{"compound": "monoclinic AuCoS2", "space_group": "P2/c", "method": "RPA@r2SCAN", "remark": "doubtful: it includes the strain energy of another functional's geometry", "formation energy [eV/atom]": -0.4}
{"compound": "orthorhombic NbZr2Ru4Ge2Si2", "space_group": "Immm", "method": "r2SCAN+D3(BJ)", "calculated band gap [eV]": 0.0}
{"compound": "orthorhombic Rb2FeO4", "space_group": "Cmcm", "system": "spin polarisation off", "method": "MS2", "remark": "doubtful: it includes the strain energy of another functional's geometry", "energy relative to the ferromagnetic start [meV per Fe atom]": 864.2}
{"compound": "NbMo", "space_group": "Cmmm", "method": "RPA@r2SCAN", "formation energy [eV/atom]": -0.1}
{"compound": "AlB2-type TiB2", "space_group": "P6/mmm", "experiment": "a = 3.028 Å (hexagonal), density 4.5 g/cm³ (hexagonal, hP3)", "method": "DFT (r2SCAN)", "lattice constant a [Å]": 3.025, "lattice constant c [Å]": 3.222, "density [g/cm³]": 4.519, "mean distance to the nearest neighbour [Å]": 1.956, "shortest distance from Ti to its first shell of neighbours [Å]": 2.376, "longest distance from Ti to its first shell of neighbours [Å]": 2.376}
{"compound": "Hg4SSe2Te", "space_group": "P-4m2", "method": "Stillinger-Weber (force field)", "remark": "without LO-TO splitting", "highest zone-center phonon [cm-1]": 333}
{"compound": "Ga4B3N6As", "space_group": "R3m", "method": "DFT-PBEsol", "volume [Å³/atom]": 10}
{"compound": "rhombohedral HgZn3STe3", "space_group": "R3m", "system": "+1.5% biaxial strain in (0001), no Poisson relaxation", "method": "MS-B86bl", "remark": "doubtful: the cell isn't fully relaxed", "energy relative to the unstrained cell [meV/atom]": 4.608, "mean in-plane stress, positive in tension [GPa]": 1.503}
{"compound": "tetragonal Rb2ZnSnTe4", "space_group": "I-42m", "system": "uniaxial strain ∥ [001]: -1%", "method": "hybrid DFT (HSE06)", "volume [Å³/atom]": 36}
{"compound": "tetragonal Ca2OSe", "space_group": "P4/nmm", "method": "MS1", "formation energy [eV/atom]": -2.5}
{"compound": "C4H24F12N12Zr2", "space_group": "P-1", "method": "DFT (r2SCAN)", "remark": "doubtful: the cell may not be fully relaxed", "hole mass (harmonic mean over directions) [m_e]": 5.017}
{"compound": "cubic MnCr4Al", "space_group": "F-43m", "system": "constrained to the WCr4Al lattice", "method": "PBEsol+DMFT", "largest lasting moment of a d shell in the paramagnet [μB]": 1.910, "largest instantaneous moment of a d shell [μB]": 2.740, "mass enhancement of the quasiparticles": 2.522}
{"compound": "rhombohedral Y5Ti3N8", "space_group": "R-3m", "system": "uniaxial strain ∥ [1-100]: -1.6%", "method": "hybrid DFT (HSE06)", "calculated band gap [eV]": 0.0}
{"compound": "C14H4F6N4", "space_group": "P-1", "method": "r2SCAN+D3(BJ)", "shear modulus (Hill average) [GPa]": 4.69, "Young's modulus (Hill average) [GPa]": 12.46, "Poisson's ratio (Hill average)": 0.328}
{"compound": "BaSiN2", "space_group": "I-42d", "method": "MACE-MPA-0 (machine-learned potential)", "bulk modulus [GPa]": 120}
{"compound": "tetragonal RuBi4Br2", "space_group": "I4/m", "system": "(110) in-plane biaxial strain of +2%", "method": "r2SCAN+D3(BJ)", "remark": "doubtful: the cells may differ in a second way, such as a distortion that only some of them made, so their differences needn't come from the stated change", "electron effective mass [m_e]": 0.59}
{"compound": "tetragonal TiNi6Si", "space_group": "P4/mmm", "system": "constrained to the VNi6Si lattice", "method": "DFT-PBEsol", "density of states within about 0.2 eV of the Fermi level [states/eV per atom]": 0.392}
{"compound": "SiSeS", "space_group": "Pm", "method": "r2SCAN+D3(BJ)", "energy relative to the Pbcm order with 33% unlike pairs [meV/atom]": 2.658}
{"compound": "trigonal BaMoV2O8", "space_group": "P-3m1", "method": "TASK", "largest spin moment on one atom [μB]": 1.498}
{"compound": "hexagonal Sc3CoIn", "space_group": "P63/mmc", "method": "hybrid DFT (HSE06)", "density of states within about 0.2 eV of the Fermi level [states/eV per atom]": 0.638}
{"compound": "trigonal LaTiCu2Ni2", "space_group": "P-3m1", "method": "PET-OMat-S (machine-learned potential)", "shear modulus (Hill average) [GPa]": 12.83, "Young's modulus (Hill average) [GPa]": 36.80, "elastic constant C11 [GPa]": 145.4, "elastic constant C12 [GPa]": 131.5, "elastic constant C13 [GPa]": 55.34, "elastic constant C33 [GPa]": 110.9}
{"compound": "orthorhombic SnO2", "space_group": "Ama2", "experiment": "SnO2 (P42/mnm): volume 11.91 Å³/atom (diffraction)", "method": "MACE-MPA-0 (machine-learned potential)", "volume [Å³/atom]": 23}
{"compound": "rhombohedral Mg3Hg2SeTe4", "space_group": "R3m", "system": "+2% biaxial strain in (0001), no Poisson relaxation", "method": "DFT (r2SCAN)", "hole mass (harmonic mean over directions) [m_e]": 0.208, "energy relative to the unstrained cell [meV/atom]": 7.539, "mean in-plane stress, positive in tension [GPa]": 1.770}
{"compound": "trigonal Sn3Pb2Si3", "space_group": "P3m1", "method": "MACE-MPA-0 (machine-learned potential)", "remark": "without LO-TO splitting", "highest zone-center phonon [cm-1]": 292}
{"compound": "Sc2In2P3F3", "space_group": "C2", "method": "DFT (r2SCAN)", "electron effective mass [m_e]": 0.28}
{"compound": "trigonal Mn2FePd9", "space_group": "P-3m1", "method": "HISS", "density of states within about 0.4 eV of the Fermi level [states/eV per atom]": 0.420, "spin polarisation near the Fermi level [%]": -52.54, "largest spin moment on one atom [μB]": 4.535}
{"compound": "Sn2ZnO3", "space_group": "P21/m", "method": "rev-vdW-DF2", "volume [Å³/atom]": 18}
{"compound": "orthorhombic Cd2MnPN4", "space_group": "Fmm2", "method": "r2SCAN-L", "magnetic moment [μB/atom]": 0.0}
{"compound": "orthorhombic CrPdNi2", "space_group": "F222", "method": "MACE-MPA-0 (machine-learned potential)", "elastic Debye temperature [K]": 441.8}
{"compound": "Sr4AuAg3", "space_group": "Pmm2", "method": "r2SCAN+rVV10", "density of states within about 0.2 eV of the Fermi level [states/eV per atom]": 0.597}
{"compound": "Na3TaF8", "space_group": "C2/c", "system": "+1% biaxial strain in the (100) plane", "method": "DFT (r2SCAN)", "longest distance from F to its first shell of neighbours [Å]": 2.534, "strain normal to the (100) plane [%]": -0.685}
{"compound": "tetragonal Ga2B3N3P2", "space_group": "I-4m2", "system": "3 GPa", "method": "DFT-PBEsol", "lattice constant a [Å]": 2.871, "lattice constant c [Å]": 23.90, "density [g/cm³]": 4.652, "mean distance to the nearest neighbour [Å]": 1.770, "shortest distance from B to its first shell of neighbours [Å]": 1.649, "longest distance from B to its first shell of neighbours [Å]": 1.862}